Simulation summary

r2SCAN gives SnZnPF (No. 123) a DOS within ~0.2 eV of EF of 0.361 states/eV per atom, a Hill shear modulus of 22.13 GPa, a modulus of elasticity (Hill average) of 58.31 GPa, a stiffness matrix element C11 of 57.59 GPa, a stiffness matrix element C12 of 33.15 GPa and a stiffness matrix element C13 of 40.85 GPa.
PBE gives rock salt InSb (No. 225) a DOS within ~0.2 eV of EF of 0.673 states/eV per atom, a Hill shear modulus of 13.66 GPa, a modulus of elasticity (Hill average) of 37.38 GPa, a stiffness matrix element C11 of 102.4 GPa, a stiffness matrix element C12 of 19.62 GPa and a stiffness matrix element C44 of 5.02 GPa. As measured, InSb (F-43m) has a shear modulus of 22.1 GPa (isotropic average of measured elastic constants). As measured, InSb (zincblende, F-43m) has a Young's modulus of 61.9 GPa (isotropic polycrystal average).
revTPSS predicts that AuZr2 (I4/mmm) has a DOS within ~0.2 eV of EF of 0.520 states/eV per atom and an average band velocity magnitude at EF of 4.278 10⁵ m/s.
PBEsol gives the Au-Ga compound AuGa3 (No. 223) (at 10 GPa) (remark: doubtful) a DOS within ~0.2 eV of EF of 0.373 states/eV per atom.
rSCAN gives YNbSe2Te2 (No. 187) (at 8 GPa) a DOS within ~0.2 eV of EF of 0.864 states/eV per atom.
PBEsol predicts that HfSiTe (No. 129) has a DOS within ~0.2 eV of EF of 0.160 states/eV per atom.
LDA predicts that ZrTiSi2 (Pmn21) has a DOS within ~0.2 eV of EF of 0.293 states/eV per atom.
LDA gives Pb5C3Ge2 (No. 160) (remark: doubtful) a DOS within ~0.2 eV of EF of 0.410 states/eV per atom.
r2SCAN predicts that the Ti-Nb-Co compound TiNbCo6 (No. 123) (biaxial ε∥ = -0.75%, (001) plane) has a DOS within ~0.2 eV of EF of 0.790 states/eV per atom, an elastic strain energy of 1.650 meV per atom and a mean in-plane stress σ∥ (positive = tensile) of -2.849 GPa.
PBEsol predicts that the barium aluminum tin oxide BaAl2SnO6 (No. 123) has a DOS within ~0.2 eV of EF of 0.256 states/eV per atom.
LDA (VWN) predicts that the hafnium nickel silicide HfNiSi2 (No. 31) (biaxial ε∥ = +1%, (001) plane) has a DOS within ~0.2 eV of EF of 0.295 states/eV per atom.
AM05 gives Mg7Ti (P-6m2) a DOS within ~0.2 eV of EF of 0.676 states/eV per atom, a spin polarization around the Fermi energy of 6.61 % and a maximum spin magnetic moment on a single atom of 1.191 μ_B.
PBE predicts that the strontium niobium titanium oxide Sr2NbTiO6 (No. 123) (uniaxial strain ∥ [001]: +2%, transverse dimensions constant) has a DOS within ~0.2 eV of EF of 0.209 states/eV per atom, an elastic strain energy of 4.839 meV per atom and a tension-positive uniaxial stress of 5.796 GPa.
LDA predicts that the iron selenide FeSe (No. 129) (biaxial ε∥ = -0.5%, (001) plane) (remark: doubtful) has a DOS within ~0.2 eV of EF of 0.765 states/eV per atom and an average band velocity magnitude at EF of 2.500 10⁵ m/s.
r2SCAN gives ZrTiSiGe (No. 47) (uniaxial [001] strain of +3%) a DOS within ~0.2 eV of EF of 0.416 states/eV per atom and an average band velocity magnitude at EF of 4.118 10⁵ m/s.
PBE predicts that MgCd2TeO6 (Fm-3m) (remark: doubtful) has a DOS within ~0.2 eV of EF of 0.021 states/eV per atom.